DFT results

Compound; Symmetry; Case; Functional; Remark; ω_max(Γ) [cm^-1]; experiment
ordered Mg₀.₂Zn₀.₈Se₀.₄Te₀.₆; R3m, no. 160; uniaxial strain ε = +1% along [11̄00]; DFT (r2SCAN); without LO-TO splitting; 302; -
W₃SnS₇Se; P3m1, no. 156; -; rVV10; without LO-TO splitting; 394; -
CoGeSTe; Cm, no. 8; -; DFT (PBEsol); without LO-TO splitting; 371; -
PdSn; P6₃/mmc, no. 194; in the AuSn lattice; PET-MAD-S 1.6 (machine-learned potential); without LO-TO splitting; 180; -
SrMgAg₅; I4̄m2, no. 119; uniaxial strain ε = +0.75% along [001]; PET-OMAD-S (machine-learned potential); without LO-TO splitting; 268; -
Mg₂MnHgTe₄; P3m1, no. 156; -; SevenNet-0+D3(BJ) (machine-learned potential); "not the ground state; without LO-TO splitting"; 258; -
SrAlInSnO₆; R3, no. 146; biaxially strained by +2% in the (112̄0) plane, cell otherwise fixed; DFT (r2SCAN); without LO-TO splitting; 582; -
PbSi₄C₃Ge₂; Cm, no. 8; -; DFT (r2SCAN); without LO-TO splitting; 829; -
NbCoSi; F4̄3m, no. 216; -; DFT (PBEsol); without LO-TO splitting; 339; -
Y2CuZnAs2O2; P-4m2; -; DFT (r2SCAN); without LO-TO splitting; 533; -
YFe₂GeSi; I4mm, no. 107; biaxially strained by +1.5% in the (001) plane, cell otherwise fixed; DFT (r2SCAN); "doubtful: it relaxed to a cell whose proportions differ from the given one's by over 8%; without LO-TO splitting"; 360; -
ZrS2; R-3m; +0.5% biaxial strain in the (0001) plane; rVV10; without LO-TO splitting; 328; unstrained ZrS2 (P-3m1): highest zone-centre phonon 335 cm⁻¹ (Raman at room temperature)